Calculated properties

compound & space group & system & method & remark & result & measured \\
\hline
Ag6ZnIn & P4/mmm & - & PET-MAD-S 1.6 (machine-learned potential) & - & lowest optical phonon at the zone centre (negative if imaginary) 72.89 cm⁻¹ & - \\
LiCoF4 & P21/c & spins ferromagnetic & PBE+U & - & magnetic moment 0.67 μB per atom & - \\
BaNi2As2O8 & R-3 & - & PBE+U & - & lattice constant a 5.021 Å; lattice constant c 24.01 Å & a = 4.94, c = 23.43 Å (4.2 K) \\
Ge2BiSbTe5 & P1 & P1 atomic arrangement with 44% mixed pairs & GGA-PBE & doubtful: it includes the strain energy of another functional's geometry & formation energy -0.08 eV per atom & - \\
Ti & Fm-3m & - & PET-OMat-S (machine-learned potential) & - & bulk modulus 85 GPa & Ti (P63/mmc): bulk modulus = 105.1 GPa (isothermal) \\
HfSnS4 & P-3m1 & uniaxially strained by -0.5% along [11-20] & HSE06@PBE & - & calculated smallest direct gap 2.510 eV & - \\
LiPdVO4 & Imma & - & PBE+U & - & volume 13.8 Å³ per atom & - \\
InGaO3 & R-3 & (0001) plane strained biaxially by -1% & SevenNet-l3i5+D3(BJ) (machine-learned potential) & - & volume 11.3 Å³ per atom & unstrained InGaO3 (P63/mmc): volume = 11.42 Å³/atom (diffraction) \\
Mo3TaS8 & P-6m2 & - & PBEsol+D3(BJ)-ATM & - & density of states within about 0.4 eV of the Fermi level 0.175 states/eV per atom & - \\
Au3AsS3 & R3c & - & PBE0 & - & calculated band gap 2.67 eV & - \\
BST50 (BaSrTi2O6) & Fm-3m & under biaxial strain of +1.5% in the (001) plane, other dimensions fixed & r²SCAN & - & calculated smallest direct gap 2.122 eV & BaSrTi2O6 (alloy, Pm-3m): smallest direct gap = 3.96 eV (film, optical transmittance) \\
RbNaSeO4 & P-3m1 & - & AM05 & - & calculated band gap 3.11 eV & - \\
Si8C7Ge & Pm & uniaxially strained by -2.4% along [001] & r²SCAN & - & volume 11.2 Å³ per atom & - \\
TiPdZn2 & P4/mmm & +1.6% biaxial strain in the (100) plane & GGA-PBE & - & density of states within about 0.2 eV of the Fermi level 0.826 states/eV per atom; mean Fermi velocity 3.492 10⁵ m/s & - \\
NiAs-type SnCu & P63/mmc & - & GGA-PBEsol & - & lowest optical phonon at the zone centre (negative if imaginary) 125.2 cm⁻¹ & - \\
Nb2HfSi6 & C222 & in the unit cell of Nb2VSi6 & GGA-PBEsol & - & mean distance to the nearest neighbour 2.531 Å; mean distance from the Hf site to its 10 nearest neighbours 2.663 Å & - \\
HfZrGeSiSe8 & I-4 & - & MACE-MPA-0 (machine-learned potential) & - & volume 23.0 Å³ per atom & - \\
Ta3SbO10 & Pm & under uniaxial strain of +1.6% in the [100] direction, other dimensions fixed & HSE06@PBE & - & calculated band gap 3.57 eV & - \\
GeBiSbTe4 & - & freestanding sheet, uniaxial Δa/a_0 = +1.5%, with a the shortest lattice vector & r²SCAN & doubtful & ionization energy 5.27 eV & - \\
B4 magnesium oxide & - & +1.5% shear, axes [11-20] and [1-100] & MACE-MPA-0 (machine-learned potential) & - & energy relative to the unstrained cell 0.437 meV/atom; shear stress 0.771 GPa & - \\
alpha-tin & Fd-3m & - & GGA-PBE & - & Poisson's ratio (Hill average) 0.262; Vickers hardness (empirical estimate) 3.062 GPa; longitudinal speed of sound in a polycrystal 3.424 km/s; transverse speed of sound in a polycrystal 1.946 km/s; elastic Debye temperature 193.6 K & Debye temperature = 210 K (gray, calorimetric, low-temperature limit); Sn (I41/amd): Poisson's ratio = 0.36, longitudinal speed of sound = 3380 m/s (293 K), transverse speed of sound = 1.67 km/s (polycrystal, 295 K); Sn (body-centred tetragonal, I41/amd): Vickers hardness = 5.2 kgf/mm², or 0.051 GPa \\
NbCoSi & P-62m & - & PET-OMat-S (machine-learned potential) & - & shear modulus (Hill average) 91.36 GPa; Young's modulus (Hill average) 237.7 GPa; elastic constant C11 305.2 GPa; elastic constant C12 126.0 GPa; elastic constant C13 167.6 GPa; elastic constant C33 258.5 GPa & - \\
LiSi2 & P-3m1 & - & PET-OMAD-S (machine-learned potential) & - & formation energy 0.01 eV per atom & - \\
PbSrRu2O6 & Amm2 & - & WC & - & calculated band gap 0.00 eV & - \\